First-principles data

At the PBE0 level, Ag2GeS3 [Cmc21] shows a computed E_gap of 2.38 eV. When it is measured, the band gap is 1.98 eV (optical absorption edge).